Simulation summary

Experimentally, ZnS (4-layer polytype, P63mc) has a volume of 19.81 Å³/atom (diffraction). Within DFT (LDA), 6H-ZnS (P63mc, no. 186) (P63mc (form 1) before relaxation) is found to have an atomic volume of 19.0 Å^3/atom.